Simulation summary

formula	space group	system	method	remark	result	experimental value
As1 In3 P2	C2221	-	MS2	doubtful: it includes the strain energy of another functional's geometry	energy relative to the C222 order -1.147 meV/atom	-
Ag1 Al1 Cu2	Fm-3m	-	EAM (force field)	without LO-TO splitting	top optical phonon 226 cm-1	-
Ti1 W1	Cmmm	-3% uniaxial strain parallel to [010]	GGA-PBEsol	-	lattice constant a 3.173 Å; lattice constant b 4.369 Å; lattice constant c 4.474 Å; density 12.41 g/cm³; mean distance to the nearest neighbour 2.700 Å; shortest distance from Ti to its first shell of neighbours 2.700 Å	-
Rb1 Sb2	Fd-3m	-	PET-OMAD-S (machine-learned potential)	-	energy of formation -0.31 eV/atom	-
CuNi2O4	Fd-3m	+0.8% biaxial strain in the (001) plane	GGA-PBEsol	doubtful	density of states within about 0.4 eV of the Fermi level 0.562 states/eV per atom; spin polarisation near the Fermi level 33.80 %; mean in-plane stress, positive in tension 1.105 GPa	-
Ir1 Nb1 Pt1 Ta5	Pmm2	ε_biax = +1% in the (100) plane	GGA-PBE	-	volume 17.6 Å³/atom	-
C2 Si1 Ti1	P63mc	ε_biax = +1.5% in the (0001) plane	GGA-PBE	-	volume 12.0 Å³/atom	-
Hf6CN3	Pm	-0.75% biaxial strain in the (100) plane	r²SCAN	-	longest distance from Hf to its first shell of neighbours 2.289 Å; strain normal to the (100) plane 0.339 %	-
MgB2Cl8	P-3m1	-	PBEsol+D3	-	volume 23.4 Å³/atom	-
YSc2N3	P-3m1	at 6 GPa	GGA-PBE	-	volume 12.2 Å³/atom	-
olivine Mg2SiO4	-	+1.5% uniaxial strain parallel to [100]	r²SCAN	-	calculated smallest direct gap 5.647 eV	unstrained Mg2SiO4 (Pnma): optical gap 8.4 eV (optical absorption and reflectivity)
Cd1 O2 Se1 Ti1	P4/mmm	-	MACE-MPA-0 (machine-learned potential)	-	energy of formation -1.70 eV/atom	-